LiNi [R-3m], lattice fixed to that of MgNi by vdW-DF-C09 → net magnetization 0.06 μB per atom
O3SiZn [R3c] by MACE-MPA-0+D3(BJ) (machine-learned potential) → Hill-averaged shear modulus GH 132.3 GPa, Hill-averaged Young's modulus 333.6 GPa, elastic stiffness coefficient c11 475.3 GPa, elastic stiffness coefficient c12 191.8 GPa, elastic stiffness coefficient c13 113.2 GPa, elastic stiffness coefficient c33 352.7 GPa
Sc3Te2Se [P-3m1], -3% uniaxial strain along [0001] by HSE06 → softest optical mode frequency at q = 0 (negative if unstable) 99.43 cm-1
Mo2TaW2 [I4/mmm] by PBEsol+SOC (remark: doubtful: it includes the strain energy of another functional's geometry) → ΔEf -0.06 eV/atom
BaGeRhSr [R3m] by HSE06 → ΔEf -0.57 eV/atom
N5Nb4 [I4/m], [100] axis strained uniaxially by +1.5% by PBEsol → softest optical mode frequency at q = 0 (negative if unstable) 128.3 cm-1
H2SSc2Se [P-3m1] by MACE-MPA-0+D3(BJ) (machine-learned potential) → bulk modulus 107 GPa
Al2Ga2P3Sb [C2] by PET-OMAD-S (machine-learned potential) → Hill-averaged shear modulus GH 40.57 GPa, Hill-averaged Young's modulus 102.5 GPa, VRH Poisson's ratio 0.263, Vickers hardness HV from an empirical formula 6.126 GPa, longitudinal wave velocity of the polycrystalline aggregate 5.737 km s⁻¹, transverse elastic wave velocity in the polycrystal 3.254 km s⁻¹
Ge3SiO8 [Immm] by r²SCAN → theoretical lowest direct band-gap energy E_dir 3.238 eV
CoPd5 [P-62m] by SevenNet-0 (machine-learned potential) → ΔEf 0.04 eV/atom
Al2CaSe4 [I422] by PBEsol → average volume per atom 24.3 Å^3/atom
Pd3Pt [P-6m2] by PBEsol → ρ0λ within the basal plane 3.876 10⁻¹⁶ Ω m², ρλ along the c-axis 6.771 10⁻¹⁶ Ω m²
As2BaCaMg2P2Sr2 [Cm] by AK13 → CBM effective mass 0.51 mₑ
AgGe2H6Na [Pm] by r2SCAN+D3(BJ) → hole effective mass (harmonic mean over directions) 0.975 mₑ
Mg3AuN [Pm-3m] by optB88-vdW (remark: without LO-TO splitting) → highest-frequency Γ mode without LO–TO splitting 523 cm-1
monoclinic HfO2 by r²SCAN (remark: without LO-TO splitting) → highest-frequency Γ mode without LO–TO splitting 770 cm-1; vs lab value: highest zone-centre phonon = 773 cm⁻¹ (Raman scattering)